DFT results

- Sn3Se4S [C2/m, No. 12], no spin: r²SCAN+rVV10 energy of formation -0.40 eV/atom
- Ta6W5Sn2 [P4/mmm, No. 123]: r²SCAN energy of formation -0.06 eV/atom
- CeYAl2O6 [R32]: r²SCAN+U energy of formation -3.68 eV/atom
- Ca3Mg3Al10Te20 [R3, No. 146]: r²SCAN energy of formation -0.82 eV/atom
- ZnBe4Se5 [I-4, No. 82]: r²SCAN energy of formation -0.91 eV/atom
- Li7AgGa8Te16 [P-4, No. 81]: r²SCAN energy of formation -0.69 eV/atom
- Li2ZnSi2Te2Se4 [Fdd2, No. 43]: r²SCANh energy of formation -0.76 eV/atom
- AlGeSe [R-3m, No. 166]: r²SCAN+rVV10 energy of formation -0.58 eV/atom
- KHfZr2O2N2 [R3m, No. 160]: r²SCAN energy of formation -2.31 eV/atom
- Ni2SiP5 [C2/m, No. 12]: r²SCAN energy of formation -0.32 eV/atom
- Ti2Cr7FeAs6S2 [P-1, No. 2]: GGA-PBEsol energy of formation -0.44 eV/atom
- CoS [R3m, No. 160]: r²SCAN energy of formation -0.37 eV/atom; vs measured: CoS (β, P63/mmc): formation enthalpy = -19.8 kcal/mol (298 K)
- Mg2RhAuSb2 [I-42d, No. 122]: r²SCAN+rVV10 energy of formation -0.54 eV/atom
- Cs30CdGe32 [P2, No. 3]: HSEsol energy of formation -0.22 eV/atom
- Bi2OF4 [Cmcm, No. 63]: r²SCAN+rVV10 energy of formation -2.32 eV/atom
- CdSn3O7 [P-1]: r²SCAN energy of formation -1.68 eV/atom
- α-Cs2MoO4: r²SCAN+U energy of formation -2.21 eV/atom; vs measured: formation enthalpy = -1514 kJ/mol (298.15 K, solution calorimetry)
- Ag15GaBP15N32 [I-4, No. 82]: r²SCANh energy of formation -0.17 eV/atom
- TiSn7O16 [Immm, No. 71]: r²SCAN energy of formation -2.04 eV/atom
- MnFe6Co4Al [Pmma, No. 51]: r²SCAN energy of formation -0.21 eV/atom
- A15 Mo3Ir: r²SCAN energy of formation -0.10 eV/atom
- MgGa2SnP4 [I-4, No. 82]: r²SCAN energy of formation -0.45 eV/atom
- Zn2RhO4 [Imma, No. 74]: r²SCAN energy of formation -1.29 eV/atom
- Ti2Al5Ge [Cmmm, No. 65]: r²SCAN energy of formation -0.42 eV/atom